DFT results

rock-salt LaTe by DFT-PBE -> elastic constant C44 9.34 GPa
Hf₂Si₂PBr in P4mm, tetragonal by DFT-PBE -> elastic constant C44 76.86 GPa
NaLiV2O4 in P-3m1, on the lattice of NaLiNb2O4 by PET-MAD-S 1.6 (machine-learned potential) -> elastic constant C44 50.23 GPa, Hill-averaged Poisson ratio 0.134, longitudinal wave velocity of the polycrystalline aggregate 6.729 km/s, v_t (polycrystal) 4.374 km/s, elastic Debye temperature θ_D 657.4 K
VMnZnAl₉ in P6̄m2, hexagonal by SevenNet-0 (machine-learned potential) -> elastic constant C44 9.09 GPa
Co₃PtGeSi₃ in R3, rhombohedral by PET-OMat-S (machine-learned potential) -> elastic constant C44 65.05 GPa, Hill-averaged Poisson ratio 0.342, longitudinal wave velocity of the polycrystalline aggregate 5.601 km/s, v_t (polycrystal) 2.742 km/s, elastic Debye temperature θ_D 398.3 K
rock-salt ZrN in Fm-3m by DFT-r2SCAN -> elastic constant C44 127.2 GPa, Hill-averaged Poisson ratio 0.249, longitudinal wave velocity of the polycrystalline aggregate 8.116 km/s, v_t (polycrystal) 4.692 km/s, elastic Debye temperature θ_D 676.0 K [measured: C44 = 138 GPa (rock salt), Poisson's ratio = 0.25, Debye temperature = 515 K (calorimetric, heat capacity)]
Cd₅S₂Se₂Te in I4̄m2, tetragonal by PET-OMat-S (machine-learned potential) -> elastic constant C44 21.85 GPa, Hill-averaged Poisson ratio 0.344, longitudinal wave velocity of the polycrystalline aggregate 3.591 km/s, v_t (polycrystal) 1.751 km/s, elastic Debye temperature θ_D 189.5 K
Mg2Cu4S3Te3 in P3m1 by PET-OMat-S (machine-learned potential) -> elastic constant C44 7.94 GPa, Hill-averaged Poisson ratio 0.413, longitudinal wave velocity of the polycrystalline aggregate 3.844 km/s, v_t (polycrystal) 1.481 km/s, elastic Debye temperature θ_D 175.2 K